DFT results

- monoclinic Sc<sub>4</sub>S<sub>3</sub>O<sub>5</sub> (Cm, #8): r²SCAN mean nearest-neighbor distance d<sub>NN</sub>(O) 1.878 Å, mean nearest-neighbor distance d<sub>NN</sub>(S) 1.996 Å
- NbTi2C2 (R-3m): GGA-PBEsol near-Fermi-level density of states (DOS, window half-width ≈ 0.2 eV) 0.749 states/eV per atom, orientationally averaged unscreened plasma frequency 3.460 eV, unscreened plasma energy in the basal plane 3.399 eV, intraband plasma frequency ω<sub>p</sub> (E ∥ c) 3.578 eV, bulk resistivity × MFP, directional mean 11.87 10⁻¹⁶ Ω m², ρ<sub>0λ</sub> within the basal plane 11.72 10⁻¹⁶ Ω m²
- orthorhombic NbWPt<sub>2</sub> (Pmmm, #47): PBEsol+DMFT largest persistent d-electron local moment in the paramagnet 0.092 μB, largest equal-time local magnetic moment of any d shell 1.710 μB, quasiparticle mass renormalization 1.030
- tetragonal Nb<sub>4</sub>W (I4/m, #87), +0.75% (001) biaxial strain: MACE-MPA-0 (machine-learned potential) ΔE vs. the undeformed cell 1.110 meV/atom, mean in-plane stress σ<sub>∥</sub> (positive = tensile) 1.352 GPa
- monoclinic Au<sub>2</sub>AsPO<sub>8</sub> (C2, #5): r²SCAN c-axis length 7.822 Å, mass per unit volume 5.898 g cm⁻³, β (conventional cell) 96.87 deg
- CrB-type nickel monoboride: r²SCAN a-axis lattice constant 2.918 Å, cell length b 7.311 Å, c-axis length 2.963 Å, mass per unit volume 7.304 g cm⁻³, average nearest-neighbour interatomic distance 1.935 Å [lab value: a = 2.925, b = 7.396, c = 2.966 Å (diffraction, on the paper's own axes), density 7.13 g/cm³ (CrB type)]
- monoclinic Sn<sub>2</sub>Si<sub>2</sub>CGe<sub>3</sub> (Cm, #8): DFT-LDA atomic volume 20.5 Å^3/atom
- rhombohedral cesium hexafluoroosmate(V) (CsOsF<sub>6</sub>) (R-3, #148), uniaxially strained by +3% along [1-100], zero transverse strain: HSE average nearest-neighbour interatomic distance 2.047 Å
- rhombohedral CoMnO<sub>3</sub> (R3, #146), lattice parameters set to CoNbO<sub>3</sub> values: MACE-MPA-0 (machine-learned potential) (remark: without LO-TO splitting) highest-frequency Γ mode without LO–TO splitting 529 cm-1
- monoclinic ruthenium(VIII) oxide (RuO<sub>4</sub>) (C2/c, #15), at 1.5 GPa: r²SCAN+D3(BJ) min. optical phonon freq. at Γ (imag. as negative) 61.42 cm-1
- orthorhombic BaSr<sub>5</sub>Si<sub>2</sub>O<sub>10</sub> (Fmm2, #42): SG4 (remark: doubtful) directional harmonic mean hole mass ⟨1/m<sub>h</sub>*⟩⁻¹ 1.228 mₑ
- NaCuC2 (P4/mmm): GGA-PBEsol electron effective mass 0.34 mₑ
- orthorhombic InAl<sub>4</sub>P<sub>5</sub> (Imm2, #44): r²SCAN min. optical phonon freq. at Γ (imag. as negative) 77.66 cm-1, direction-averaged optical dielectric constant 7.726, zero-frequency electronic refractive index (directional average) 2.780
- Cu2GeS2Te (Imm2): PBEsol+D3(BJ) atomic volume 20.2 Å^3/atom
- tetragonal KAuSe<sub>2</sub> (P4/mbm, #127), -3% (100) biaxial strain: PET-MAD-S 1.6 (machine-learned potential) (remark: without LO-TO splitting) highest-frequency Γ mode without LO–TO splitting 230 cm-1 [lab value: unstrained KAuSe2 (P4/mbm): highest zone-centre phonon 231 cm⁻¹ (far-infrared absorption)]
- PtAs2O2 (R-3m), at 3 GPa: r²SCAN+rVV10 atomic volume 15.4 Å^3/atom